Computed values

HSE06 hybrid DFT run on cubic CdSe (space group F-43m) finished: volume = 29.0 Å³/atom; vs measured: CdSe (P63mc): volume 28.05 Å³/atom (diffraction)
r2SCAN meta-GGA run on ZnSnGePAs (space group P1), -2% (001) biaxial strain finished: volume = 21.3 Å³/atom
r2SCAN meta-GGA run on GaAl6P2As5 (space group Imm2) finished: volume = 22.1 Å³/atom
DFT (PBEsol) run on Co5Ni2Ge4 (space group P3m1) finished: volume = 11.8 Å³/atom
EAM (force field) run on Fe8Pt6CoPd (space group P-1), 5 GPa finished: volume = 12.3 Å³/atom
WC run on KSc2NbO6 (space group R3) finished: volume = 12.7 Å³/atom
MACE-MPA-0 (machine-learned potential) run on Mg5Zr3 (space group I4/mmm) finished: volume = 22.4 Å³/atom
r2SCAN meta-GGA run on SbIn3O6 (space group P21/m) finished: volume = 13.0 Å³/atom
MACE-MPA-0 (machine-learned potential) run on SmNaO2 (space group R-3m) finished: volume = 18.6 Å³/atom
r2SCAN meta-GGA run on Sn4Zn2S3Se3 (space group C2/m), at 6 GPa finished: volume = 21.2 Å³/atom
r2SCAN meta-GGA run on Zr4B3C (space group Pm-3m) finished: volume = 14.3 Å³/atom
r2SCAN meta-GGA run on MnAl2 (space group P4/mmm) (remark: doubtful) finished: volume = 16.3 Å³/atom
HSE06 hybrid DFT run on NaLi2Rh3O6 (space group R-3) finished: volume = 10.1 Å³/atom
DFT (PBEsol) run on ZrIn3 (space group I4/mmm) finished: volume = 21.8 Å³/atom
r2SCAN meta-GGA run on ordered PbS0.5Te0.5 (space group C2/m) finished: volume = 30.5 Å³/atom
r2SCAN meta-GGA run on PdAu (space group R-3m), -1.5% (11-20) biaxial strain finished: volume = 16.1 Å³/atom